{"compound": "CsSrCl3", "space_group": "Cmcm", "method": "MACE-MPA-0 (machine-learned potential)", "min. optical phonon freq. at Γ (imag. as negative) [cm⁻¹]": 32.82}
{"compound": "tetragonal RbMnSb (rubidium manganese antimonide)", "space_group": "P4/nmm, #129", "system": "neutral missing Sb atom, biaxially strained by -1.5% in the (001) plane (ordered-cell indices), supercell of 24 atoms, chemical potentials of the pure elements", "method": "MACE-MPA-0 (machine-learned potential)", "E_f [eV]": 2.39}
{"compound": "monoclinic InGaSb2 (indium gallium antimonide)", "space_group": "Cm, #8", "system": "(010) surface plane, thickness t = 11.4 Å", "method": "DFT (PBEsol)", "surface energy γ [J/m²]": 0.39}
{"compound": "orthorhombic ZrGeSi", "space_group": "F222, #22", "system": "(110) surface plane, thickness t = 4.4 Å", "method": "DFT (PBE)", "remark": "doubtful: it includes the strain energy of another functional's geometry", "surface energy γ [J/m²]": 1.38}
{"compound": "L10 ZnPt", "system": "(110) surface plane, thickness t = 14.2 Å", "method": "DFT (PBE)", "average nearest-neighbor distance ⟨dNN⟩ [Å]": 2.672, "slab thickness between the outermost nuclei [Å]": 12.40, "shortest nearest-neighbor distance [Å]": 2.622}
{"compound": "rhombohedral LiSbTe2", "space_group": "R-3m, #166", "system": "neutral missing Li atom, biaxially strained by -1% in the (0001) plane (ordered-cell indices), supercell of 28 atoms, chemical potentials of the pure elements", "method": "PET-MAD-S 1.6 (machine-learned potential)", "E_f [eV]": 1.55}
{"compound": "monoclinic AlGa2AsSb2", "space_group": "Cm, #8", "system": "neutral As on the Sb site (site 1 of 4), 36-atom host supercell", "method": "DFT (PBE)", "theoretical electronic gap between occupied and empty levels [eV]": 0.000}
{"compound": "CdO", "space_group": "Fm-3m", "system": "(001) surface, 7.1 Å film", "method": "PBE+D3(BJ)", "theoretical energy band gap [eV]": 0.00, "lab value": "bulk CdO (Fm-3m): band gap 0.84 eV (100 K, thermoreflectance)"}